First-principles data

MACE-MPA-0 (machine-learned potential) gives a (101̄0)-oriented hexagonal HfSi surface in P6₃/mmc, #194 (15.9 Å film) a specific surface energy of 1.38 J m-2.
PBE+D3(BJ) gives SnO in Pmn21 an average volume per atom of 18.6 Å³ per atom. In the lab, SnO (P4/nmm) shows a volume of 17.48 Å³/atom (diffraction).
PBE gives substitutional S on the As site (S_{As}) in w-BAs (under -2% of biaxial strain in the (0001) plane, 1 in 18) a cell length a of 3.321 Å, a cell length c of 5.583 Å, a mean distance between the dopant and its 4 nearest neighbours of 1.998 Å and a relative change in mean atomic volume of -0.716 %.
PBE+D3(BJ) gives a neutral Sb antisite on the P site (Sb_{P}) in trigonal Ga₂PSb in P3m1, #156 (36-atom cell, from the pure elements) (remark: doubtful: it includes the strain energy of another functional's geometry) a defect formation energy of 0.17 eV.
revPBE+D3(BJ) predicts that the (10-10) surface of wurtzite InP in P63mc (10.9 Å film) (remark: doubtful: it includes the strain energy of another functional's geometry) has a specific surface energy of 0.82 J m-2. Experimentally, InP (F-43m) has a surface energy of 0.86 J/m² (single crystal, (110) face, indentation bend fracture).
HSE06@PBE gives an ultrathin sheet of orthorhombic Sn₂SSe in Amm2, #38 (1 layer) (remark: doubtful) a calculated E_g (direct) of 1.531 eV.
PET-OMat-S (machine-learned potential) predicts that the (110) surface of IrTe2 in C2/m (9.3 Å film) has a specific surface energy of 0.87 J m-2.
LDA gives a (010)-oriented orthorhombic Fe₂CoPt surface in Immm, #71 (4.3 Å film) a density of states N(E) averaged over approximately E_F ± 0.2 eV of 1.138 states/eV per atom, a spin polarization ratio near the Fermi energy of -60.61 % and a maximum site-projected spin moment of 2.877 μ_B.
r²SCAN+D3(BJ)-ATM gives a (110) slab of diamond (C) (3.8 Å film, hydrogen-capped) an EA of 0.70 eV.
r2SCAN gives SiSn in Cm (remark: doubtful: it includes the strain energy of another functional's geometry) a ΔE_f of 0.15 eV atom⁻¹.
PBEsol gives a (001)-oriented monoclinic ZrTiSi₄ surface in C2/m, #12 (21.7 Å film) a WF of 4.24 eV.
PBEsol predicts that AgCu3O2 in R-3m has a cell length a of 5.604 Å, a mass density of 6.643 g/cm^3, an average nearest-neighbour interatomic distance of 1.887 Å and an average bond length from Ag to its 2 closest atoms of 2.192 Å.
HSE06@PBE predicts that monoclinic Mg₂Zn₃S₅ in Cm, #8 has a calculated widest gap in the density of states around E_F of 3.579 eV and a calculated ε(lowest unoccupied) − ε(highest occupied) of 3.579 eV.
PBE predicts that the (11-20) surface of NiAs-type IrSn in P63/mmc (8.1 Å film) has a specific surface energy of 1.40 J m-2.
PBEsol gives substitutional Cd on the In site (Cd_{In}) (site 2 of 2) in rhombohedral InAlAs₂ in R3m, #160 (25% Cd) a cell length a of 4.126 Å, a cell length c of 41.24 Å, a mean distance between the dopant and its 4 nearest neighbours of 2.627 Å and a relative change in mean atomic volume of -0.622 %.
MACE-MPA-0 (machine-learned potential) predicts that a neutral Se vacancy (V_{Se}) (site 1 of 6) in a sheet of Bi₃SbSe₆ (20-atom cell, from the pure elements) has a defect formation energy of 1.55 eV.